r2SCAN predicts that a neutral Zr vacancy (14-fold site) in Zr2Ga (space group P63/mmc) (36-atom cell) has a density of states N(E) averaged over approximately E$_{F}$ ± 0.4 eV of 0.823 states/eV per atom.
PBEsol predicts that a neutral tin-site vacancy (V$_{\mathrm{Sn}}$) in La$_{2}$OSn$_{2}$Y$_{2}$ (space group I4/mmm, no. 139) (35 atoms per supercell) has a density of states N(E) averaged over approximately E$_{F}$ ± 0.4 eV of 0.858 states/eV per atom.
HSE06 gives the (100) surface of In4GaAs5 (space group I-4m2) (4.2 Å film) a calculated band gap of 1.8 eV. In the lab, In0.8Ga0.2As (alloy, zinc blende, F-43m) shows a band gap of 0.52 eV (film, 300 K, photoluminescence).
r2SCAN predicts that AgAuBaGe$_{2}$ (space group I$\bar{4}$m2, no. 119) has a density of states N(E) averaged over approximately E$_{F}$ ± 0.4 eV of 0.352 states/eV per atom.
MACE-MPA-0 (machine-learned potential) gives a neutral strontium-on-lead antisite defect (Sr$_{\mathrm{Pb}}$) in Pb$_{6}$SrY (space group Fm$\bar{3}$m, no. 225) (32-atom simulation cell, with respect to the elemental phases) a formation energy E$_{f}$ of -0.2 eV.
r2SCAN gives the beryllium cadmium tin phosphide BeCdSn2P4 (space group I-4) a directionally averaged hole effective mass (harmonic mean) of 0.213 m₀, a Hill shear modulus of 41.35 GPa, a Hill Young's modulus E$_{H}$ of 104.1 GPa, a C$_{11}$ of 107.9 GPa, a C$_{12}$ of 53.06 GPa and a C$_{13}$ of 53.33 GPa.
HISS predicts that CuInY$_{4}$ (space group P2$_{1}$/m, no. 11) has a density of states N(E) averaged over approximately E$_{F}$ ± 0.4 eV of 0.556 states/eV per atom.
PBEsol gives Fe$_{13}$GaIn$_{2}$ (space group Amm2, no. 38) an E$_{f}$ of 0.1 eV per atom.
HSE06 gives a substitutional bromine impurity at the fluorine site (Br$_{\mathrm{F}}$) in a sheet of copper(III) fluoride (sublattice concentration 1/24) an a-axis length of 5.066 Å, a vertical distance between the top and bottom atoms of 2.829 Å, a mean dopant–neighbour distance over the 2 closest atoms of 2.450 Å and a change in the in-plane area per atom of 1.963 %.
PBEsol gives AsAu$_{2}$Ba$_{2}$Sn (space group P$\bar{6}$m2, no. 187) (remark: without LO-TO splitting) a maximum zone-center phonon frequency (no LO-TO splitting) of 170 cm⁻¹.
MACE-MPA-0 (machine-learned potential) gives a neutral Te vacancy in Rb5NaO2Te (space group P4/mmm) (36-atom cell, from the pure elements) a formation energy E$_{f}$ of 3.1 eV.
MVS gives AuCuSn$_{2}$Sr (space group P1, no. 1) a calculated band gap of 0.0 eV.
HSE06 predicts that GeIrSe (space group P2$_{1}$, no. 4) (remark: doubtful) has a directionally averaged hole effective mass (harmonic mean) of 0.509 m₀.
BEEF-vdW gives Zn substituting for B in LiBaBO3 (space group P21/c) (25% Zn) a net spin magnetic moment per cell of 1 μB and a largest atomic spin magnetic moment of 0.370 μB.
HSE06 predicts that the (11$\bar{2}$0) facet of BMg$_{2}$ (space group P$\bar{3}$m1, no. 164) (film 6.3 angstroms in thickness) (remark: doubtful: it includes the strain energy of another functional's geometry) has a γ$_{surf}$ of 1.2 J/m2.
HSE06 gives a substitutional cadmium impurity at the titanium site (Cd$_{\mathrm{Ti}}$) (site 1 of 2) in γ-trititanium pentoxide (sublattice concentration 1/12) (remark: doubtful: the cell isn't fully relaxed) a substitutional energy of 3.6 eV.
HSE06 gives BaB2GeO6 (space group R-3) an a-axis length of 4.842 Å and a lattice parameter c of 17.32 Å.
r2SCAN+rVV10 gives the (001) surface of MgNb2S4 (space group Pnnm) (5.0 Å film) a γ$_{surf}$ of 1.6 J/m2.
PBEsol predicts that Ca$_{5}$MnP$_{4}$ (space group Cm, no. 8) (remark: not the ground state) has a Hill shear modulus of 30.02 GPa, a Hill Young's modulus E$_{H}$ of 75.05 GPa, a largest atomic spin magnetic moment of 3.832 μB, a Poisson's ratio (Hill) of 0.250, a polycrystalline longitudinal elastic wave velocity v$_{l}$ of 5.782 km/s and a polycrystalline shear wave velocity of 3.339 km/s.
SOGGA gives In$_{3}$La$_{2}$S$_{2}$Se$_{4}$Y (space group P$\bar{1}$, no. 2) a calculated band gap of 1.1 eV.
PBEsol gives Zr4NO (space group I41md) a density of states N(E) averaged over approximately E$_{F}$ ± 0.4 eV of 0.492 states/eV per atom.
WC gives GeSe$_{12}$Sn$_{5}$ (space group C2, no. 5) (remark: doubtful: it includes the strain energy of another functional's geometry) an energy of mixing ΔE$_{mix}$ (reference states: GeSe$_{2}$ and SnSe$_{2}$, both in space group Fdd2) of 4.112 meV per atom.
GAM gives neutral hydrogen in an interstitial position (H$_{\mathrm{i}}$) in C$_{5}$Mo$_{2}$Si$_{3}$ (space group Cm, no. 8) (30-atom simulation cell, with respect to the elemental phases) (remark: doubtful: it includes the strain energy of another functional's geometry) a formation energy E$_{f}$ of 1.0 eV.
LDA gives a 2D sheet of SSe$_{3}$SnZr (space group Pm, no. 6) (1 layer thick) a directionally averaged hole effective mass (harmonic mean) of 0.250 m₀.
r2SCAN+D3(BJ) predicts that the (100) facet of AgTi$_{2}$ (space group I4/mmm, no. 139) (film 5.8 angstroms in thickness) has a density of states N(E) averaged over approximately E$_{F}$ ± 0.2 eV of 1.383 states/eV per atom.
PBEsol gives ferrous pyrophosphate (space group P2$_{1}$/c, no. 14) a net magnetic moment μ of 0.7 Bohr magnetons per atom.
r2SCAN gives a substitutional chlorine impurity at the tellurium site (Cl$_{\mathrm{Te}}$) (site 1 of 2) in Cd$_{7}$S$_{2}$Se$_{3}$Te$_{2}$ (space group Cm, no. 8) (sublattice concentration 1/6) an a-axis length of 7.558 Å, a b of 4.362 Å, a lattice parameter c of 25.22 Å, a mean dopant–neighbour distance over the 4 closest atoms of 2.820 Å and a ΔV/V (per-atom volumes) of 0.060 %.
r2SCAN predicts that As$_{3}$Ba$_{5}$ (space group P6$_{3}$/mcm, no. 193) has an a-axis length of 9.507 Å, a lattice parameter c of 7.751 Å, a volumetric mass density of 4.988 g/cm3, a mean nearest-neighbour distance of 3.339 Å and a mean nearest-neighbour (NN) distance of arsenic for a coordination number of 7 of 3.418 Å.
MACE-MPA-0 (machine-learned potential) gives CHf$_{2}$ (space group R$\bar{3}$m, no. 166) an E$_{f}$ of -0.7 eV per atom.
LDA gives the (110) facet of AgNiTi (space group I4mm, no. 107) (film 11.2 angstroms in thickness) a workfunction of 4.4 eV.
HISS predicts that CoH$_{6}$LiNa$_{2}$ (space group P$\bar{3}$m1, no. 164) has a calculated minimum vertical band gap of 5.028 eV.
HSE06@PBE gives Se substituting for I (4-fold site) in BaI2 (space group P31m) (1 in 18) a calculated largest energy gap near the Fermi level of 2.087 eV, a calculated occupied-unoccupied gap of 1.607 eV, a net spin magnetic moment per cell of 1 μB and a largest atomic spin magnetic moment of 0.276 μB.